[LDA] ordered Hf0.75Zr0.25O2 (No. 115), +2.4% biaxial strain in the (001) plane, other dimensions held: strain energy = 24.27 meV per atom, avg. in-plane stress (+ = tension) = 14.59 GPa
[r²SCAN] MgTaNbO6 (P-421m) (remark: doubtful: it includes the strain energy of another functional's geometry): E_f = -3.0 eV atom⁻¹
[PET-MAD-S 1.6 (machine-learned potential)] AgBiO2 (R-3m): cell volume per atom = 18 A^3/atom
[CHGNet 0.3.0 (machine-learned potential)] CHf4N3 (No. 12), +1.5% biaxial strain in the (001) plane: strain energy = 4.519 meV per atom, avg. in-plane stress (+ = tension) = 3.945 GPa
[GGA-PBE] ScInGa2O6 (R3), +3% shear strain between [1-100] and [11-20]: electron effective mass = 0.29 m_e
[PET-OMat-S (machine-learned potential)] Ag5CuGaSn (No. 25), at 7.5 GPa: cell volume per atom = 16 A^3/atom
[GLLB-SC] HfTiO4 (C2), -2% biaxial strain in the (001) plane: calculated bandgap energy = 4.7 eV [observed: HfTiO4 (orthorhombic, Pbcn): optical gap 3.42 eV (nanostructure, nanocrystalline sputtered film, allowed indirect transition, optical transmission)]
[rev-vdW-DF2] F2S2SiSr (No. 31): electron effective mass = 0.53 m_e
[EAM (force field)] CuZr (No. 8), +0.5% biaxial strain in the (001) plane (remark: doubtful: it relaxed to a cell whose proportions differ from the given one's by over 8%): cell volume per atom = 18 A^3/atom
[GLLB-SC] Pt2S6Sn (No. 162), -2% biaxial strain in the (0001) plane: hole effective mass (harmonic mean over directions) = 0.877 m_e
[GGA-PBEsol] Al3C3Sc (No. 194), +2.25% biaxial strain in the (0001) plane, other dimensions held: strain energy = 15.67 meV per atom, avg. in-plane stress (+ = tension) = 9.874 GPa
[PBE+D3(BJ)] Br2LuO2Sc (No. 99): lowest optical-branch frequency at the BZ center (negative for an imaginary mode) = 36.17 cm-1, mean clamped-ion dielectric constant = 4.562, static refractive index n(0) averaged over directions = 2.136, birefringence Δn (ne − no) = -0.222
[GGA-PBE] Ag2Ni3P (No. 166), on the lattice of Mg2Ni3P: ⟨dNN⟩ = 2.438 angstrom, mean bond length between the Ag site and its 16 nearest neighbours = 2.850 angstrom
[PBE+D3(BJ)] Hf2Se6Zr (No. 164), -1.2% biaxial strain in the (0001) plane (remark: doubtful: the gap is so narrow that the bands may be crossed or inverted): calculated lowest direct band-gap energy E_dir = 1.024 eV
[SevenNet-l3i5 (machine-learned potential)] AuInSeTe (P3m1): c44 = 2.92 GPa, isotropic Poisson ratio (VRH) = 0.430, longitudinal wave speed cL in a polycrystal = 2.790 km s⁻¹, transverse elastic wave velocity in the polycrystal = 0.979 km s⁻¹, Debye temperature (elastic) = 104.6 K
[r²SCAN] ordered Hf0.5Zr0.5N (No. 187) (remark: doubtful): mean Fermi velocity ⟨vF⟩ = 4.800 10⁵ m/s
[GGA-PBEsol] Ni2AuAg (Pmm2), -2% uniaxial strain along [100]: N(E) within ~0.2 eV of EF = 1.169 states/eV per atom, mean Fermi velocity ⟨vF⟩ = 2.373 10⁵ m/s, spin polarization near EF = -57.40 %, maximum local spin moment = 0.334 Bohr magnetons, strain energy = 3.054 meV per atom, uniaxial stress (+ tensile, − compressive) = -3.644 GPa
[LDA] Al2As4InSb (No. 6): mean bond length between the Sb site and its 4 nearest neighbours = 2.785 angstrom
[GGA-PBE] InLiO (No. 12), at 4 GPa: N(E) within ~0.4 eV of EF = 0.134 states/eV per atom
[GGA-PBE] CuInSe2 (No. 31), +2% biaxial strain in the (010) plane: unit cell dimension a = 4.276 angstrom, lattice parameter b = 8.239 angstrom, lattice parameter c = 5.959 angstrom, density = 5.321 g/cc, ⟨dNN⟩ = 2.509 angstrom, shortest Se–neighbor distance in the first coordination shell = 2.455 angstrom [observed: unstrained CuInSe2 (chalcopyrite, I-42d): density 5.77 g/cm³]
[GGA-PBEsol] BaMoO8P2 (No. 12), +1.6% biaxial strain in the (001) plane (remark: doubtful: differences from other cells or methods may come from unequal k-meshes, smearings or other settings): maximum local spin moment = 1.659 Bohr magnetons [observed: BaMoO8P2 (C2/m): ordered moment 1.42 μB (for Mo, with a calculated covalent form factor, at 1.5 K, by neutron diffraction, on a powder)]
[PW91] CNTiW (No. 160): N(E) within ~0.2 eV of EF = 0.349 states/eV per atom, mean Fermi velocity ⟨vF⟩ = 5.966 10⁵ m/s, G_VRH = 167.1 GPa, VRH-averaged elastic modulus E = 421.8 GPa, c11 = 530.2 GPa, c12 = 165.4 GPa
[GGA-PBE] wurtzite GaN (P63mc), +1.5% biaxial strain in the (0001) plane (remark: without LO-TO splitting): highest optical phonon frequency at Γ = 645 cm-1 [observed: unstrained GaN (P63mc): highest zone-centre phonon 692 cm⁻¹ (300 K, inelastic x-ray scattering)]
[GGA-PBE] HfSnTiN3 (P3m1): cell volume per atom = 14 A^3/atom
[GGA-PBE] Rb3Fe4Ge16 (I4/mmm): net magnetic moment μ = 0.2 Bohr magnetons per atom
[GGA-PBEsol] O5Rb2Sn2 (No. 123): E_f = -1.6 eV atom⁻¹
[GGA-PBE] O2PbSeV (No. 123), on the lattice of PbZrO2Se: net magnetic moment μ = 0.2 Bohr magnetons per atom
[PBE+D3(BJ)] ordered Sn0.5Si0.5SSe (No. 10): calculated lowest direct band-gap energy E_dir = 0.782 eV
[revTPSS] La4Sb3 (I-43d), -2.4% uniaxial strain along [111]: N(E) within ~0.4 eV of EF = 0.919 states/eV per atom
[PET-OMAD-S (machine-learned potential)] GeZr4O10 (I4/mmm), at 16 GPa: cell volume per atom = 10 A^3/atom
[PET-OMat-S (machine-learned potential)] CrO6Sr2Zr (No. 123): K0 = 153 GPa
[LDA] ordered Sr0.5Ca0.5ZrO3 (No. 44), at 15 GPa: longest O–X distance (X = first-shell neighbor) = 2.234 angstrom, ΔV/V = -7.206 %